Calculated properties

At the MS1 level, a (010) film of TiCoNi2Al2 (about 12 Å thick (on the ordered crystal's own axes), with Ge for the outermost Al) shows a density of states N(E) averaged over approximately EF ± 0.2 eV of 0.630 states/eV per atom.
According to DFT-r2SCAN, Zn at the Ga position (site 1 of 3) in Ag1 Ba2 Ga4 Ge3 (No. 21) (site fraction 1/12) has a unit-cell parameter a of 6.594 Å, a unit cell dimension b of 6.627 Å, a lattice parameter c of 10.46 Å, an avg. dopant–NN distance (4 neighbors) of 2.655 Å and a volumetric strain based on volume per atom of -0.560 %.
According to DFT-r2SCAN, Fe at the Ga position in Al1 Ga2 N4 Sc1 (No. 65) (site fraction 1/8) has a total magnetization of the cell of 5 μ_B and a maximum atom-resolved spin moment of 3.865 μ_B.
At the PET-OMat-S (machine-learned potential) level, the (112̄0) surface of C1 N3 Nb3 Zr1 (No. 156) (slab thickness = 6.1 Å) shows a surface formation energy of 2.33 J m-2.
At the DFT (LDA) level, the (112̄0) surface of Co1 Ir3 (No. 166) (slab thickness = 8.0 Å) shows a work function Φ of 5.13 eV.
According to HSE06+D3, O5 P1 V1 (No. 129) has a V/N of 11.8 Å3/atom. As measured, O5 P1 V1 (Pnma) has a volume of 11.87 Å³/atom (diffraction).
According to rigid-ion Morse (force field), the (010) surface of Ca5 O6 Zn1 (No. 12) (slab thickness = 5.0 Å) has a surface formation energy of 1.46 J m-2.
At the optPBE-vdW level, the (110) surface of ZrAu2Al (Fm-3m) (4.6 Å film) shows a work function Φ of 4.48 eV.
At the DFT-r2SCAN level, chalcopyrite ZnSiP₂ shows a calculated max. energy gap near EF of 1.565 eV and a calculated gap between the highest occupied and lowest unoccupied levels of 1.565 eV. Measurements on ZnSiP2 (I-42d) find a band gap of 2.13 eV (chalcopyrite, 300 K, pseudodirect, undoped).
According to DFT (LDA), Sc at the Ca position in Ca2 H6 Ru1 (No. 225) (site fraction 1/8) has a calculated max. energy gap near EF of 2.235 eV and a calculated gap between the highest occupied and lowest unoccupied levels of 0.000 eV.
At the r2SCAN-L level, a neutral Ag-on-La antisite in Ag2 La1 O4 (No. 15) (relative to the pure elements, supercell of 28 atoms) (remark: doubtful: it includes the strain energy of another functional's geometry) shows a ΔEf of 9.14 eV.
According to rVV10, Hf1 S8 V2 Zr1 (No. 12) has a ΔHf of -1.27 eV per atom.
According to OFR2, Sb substituting for Co in fluorite-type CoSi2 (Fm-3m) (1 in 8) (remark: doubtful: it includes the strain energy of another functional's geometry) has a ΔE_sub of 4.35 eV.
At the DFT-HSE06 level, Ba2YCu4O8 (Cmmm) shows a density of states N(E) averaged over approximately EF ± 0.4 eV of 0.159 states/eV per atom.
According to DFT-PBEsol, a neutral vanadium vacancy (next to 8 V) in Ru1 V7 (No. 229) (Ru-rich environment, 32 atoms per supercell) has a ΔEf of 2.49 eV.
At the DFT-PBEsol level, Ag1 Au1 Cd1 O4 (No. 2) shows a V/N of 12.4 Å3/atom.
According to r2SCAN+D4, F substituting for O (site 1 of 3) in NaH3N2C2O3 (P21/m) (1 in 12) has a total magnetization of the cell of 1 μ_B and a maximum atom-resolved spin moment of 0.345 μ_B.
According to DFT (LDA), Ir1 Ru1 Sc1 Zr1 (No. 44) has a density of states N(E) averaged over approximately EF ± 0.4 eV of 0.384 states/eV per atom.
According to DFT-r2SCAN, PbInGaO4 (Imma) has a conduction-band effective mass of 0.75 mₑ.
According to DFT-PBEsol, the (100) surface of Cd2Zn3Se5 (I-4m2) (8.2 Å film) has an ionization energy of 5.62 eV.
According to DFT-r2SCAN, the (112̄0) surface of Cl6 K1 Li1 Mn1 (No. 149) (slab thickness = 12.5 Å) (remark: doubtful: the cell's symmetry or starting geometry may have kept it from a lower structure) has a maximum atom-resolved spin moment of 3.015 μ_B.
According to r2SCAN+rVV10, the (101) surface of Co2 Mo1 Ti3 (No. 123) (slab thickness = 11.4 Å) has a work function Φ of 4.23 eV.
According to DFT-PBEsol, Nb1 Pt12 Ti2 V1 (No. 139) has a net spin moment of 0.14 μ_B/atom.
According to DFT-PBEsol, Ag1 Cu2 P1 S4 (No. 31) has a median ħω of optical transitions of 4.181 eV.